Computed values

Zr<sub>3</sub>SSe<sub>5</sub> (P3m1, no. 156), (0001)-plane biaxial strain: +1%
functional: HSE06+D3(BJ)
computed smallest direct gap: 1.421 eV
energy relative to the unstrained cell: 2.180 meV/atom
mean in-plane stress, positive in tension: 1.471 GPa

In<sub>2</sub>AsSb (Pmm2, no. 25)
functional: TASK
remark: doubtful: the gap is so narrow that the bands may be crossed or inverted
computed smallest direct gap: 0.062 eV
lab value: InAs0.50Sb0.50 (alloy, zinc blende, F-43m): band gap 0.11 eV (film, 5 K, magneto-infrared transmission)

InB3N4 (P-43m), -1% biaxial strain in the (111) plane
functional: RS-DDH
computed smallest direct gap: 4.765 eV

Y<sub>2</sub>Se<sub>3</sub> (C2/m, no. 12), (001)-plane biaxial strain: +3%
functional: WC
computed smallest direct gap: 1.563 eV

MgScNS (P4/mmm, no. 123)
functional: r²SCANh
computed smallest direct gap: 1.791 eV

Cd5HgTe6 (P31m)
functional: DFT-PBEsol
computed smallest direct gap: 0.419 eV

In<sub>2</sub>AlN<sub>3</sub> (P3m1, no. 156)
functional: B1WC
computed smallest direct gap: 1.424 eV

Sn2Ge3S2Te3 (Cm), +1% uniaxial strain along [100]
functional: rMGGAC
computed smallest direct gap: 0.805 eV

Mg2CdZn3S6 (P3m1)
functional: DFT (LDA)
computed smallest direct gap: 0.705 eV

CdSnSSe (R-3m), on the lattice of PbSnSSe
functional: HSE03
computed smallest direct gap: 0.959 eV

LaSc2AlN4 (Pmmm)
functional: DFT-HSE06
computed smallest direct gap: 0.729 eV
hole mass (harmonic mean over directions): 0.584 m_e

zinc-blende SiGe, uniaxial strain ε = +0.75% along [110]
functional: DFT-HSE06
computed smallest direct gap: 2.517 eV